Simulation summary

| formula | symmetry | system | method | remark | result | observed |
|---|---|---|---|---|---|---|
| C4H10F4GeS2 | P21/c | at 4.5 GPa | r²SCAN+D3(BJ) | - | volume 8.5 Å3/atom | C4H10F4GeS2 (P21/c) at ambient pressure: volume = 10.28 Å³/atom (120 K, diffraction) |
| beta-MgMoO4 | C2/m | -2.25% biaxial strain in the (001) plane, other dimensions held | PET-OMAD-S (machine-learned potential) | - | elastic strain energy 9.317 meV/atom; average in-plane stress (tensile positive) -5.180 GPa | - |
| orthorhombic NiPdCo<sub>6</sub> | Pmm2, No. 25 | - | EAM (force field) | - | bulk modulus 180 GPa | - |
| Cd2HfTiO6 | R3 | +1.5% uniaxial strain along [0001] | r2SCAN | doubtful | directionally averaged hole effective mass (harmonic mean) 1.758 mₑ | - |
| trigonal PbIn<sub>4</sub> | P-3m1, No. 164 | - | MACE-MPA-0 (machine-learned potential) | - | bulk modulus 32 GPa | - |
| monoclinic Au<sub>2</sub>Ni | C2/m, No. 12 | P = 8 GPa | HSE06 | - | calculated band gap 0.00 eV | - |
| hexagonal ordered VRhGa<sub>0.5</sub>Al<sub>0.5</sub> | P-6m2, No. 187 | - | PBEsol | without LO-TO splitting | highest-frequency Γ mode without LO–TO splitting 352 cm⁻¹ | - |
| SnTe2 | P63/mmc | - | TASK | doubtful | D(E) averaged from about 0.2 eV below to about 0.2 eV above E<sub>F</sub> 0.300 states/eV per atom | - |
| tetragonal In<sub>3</sub>NiMn<sub>2</sub> | P4/mmm, No. 123 | under biaxial strain of +2% in the (110) plane | PBEsol | - | strain component in the direction normal to (110) -1.612 % | - |
| hexagonal antimony(III) oxide | P6<sub>3</sub>mc, No. 186 | P = 12 GPa | LDA | - | calculated band gap 0.78 eV | Sb2O3 (phase not stated) at ambient pressure: band gap = 4.2 eV |
| hexagonal PdTiGe | P-62m, No. 189 | +2.4% [0001] uniaxial strain | SevenNet-l3i5 (machine-learned potential) | - | volume 15.9 Å3/atom | unstrained PdTiGe (P-62m): volume = 15.52 Å³/atom (293 K, diffraction) |
| tetragonal Rb<sub>2</sub>SBr<sub>4</sub> | I4/mmm, No. 139 | under +3% shear between [100] and [001] | GW (G0W0@r²SCAN) | - | calculated minimum direct energy gap 4.409 eV | - |
| triclinic C<sub>7</sub>H<sub>7</sub>NO<sub>3</sub>Se | P-1, No. 2 | - | r²SCAN+D3(BJ) | - | volume 10.0 Å3/atom | - |
| tetragonal Co<sub>3</sub>Hf<sub>2</sub>Y | P4/mmm, No. 123 | - | PBEsol | doubtful | D(E) averaged from about 0.2 eV below to about 0.2 eV above E<sub>F</sub> 0.817 states/eV per atom; largest local magnetic moment (spin contribution) 0.682 μ_B; magnetocrystalline anisotropy K per atom (K > 0 for an easy axis) -0.033 meV/atom; orbital part of the moment on the most strongly magnetic element 0.039 μ_B | - |
| orthorhombic NbTaAsO<sub>7</sub>F | Amm2, No. 38 | at the lattice parameters of TaNbSbO<sub>7</sub>F | TPSS | - | calculated band gap 0.00 eV | - |
| orthorhombic HgCa<sub>4</sub>Te<sub>4</sub>S | Immm, No. 71 | - | LDA | - | calculated minimum direct energy gap 0.965 eV | - |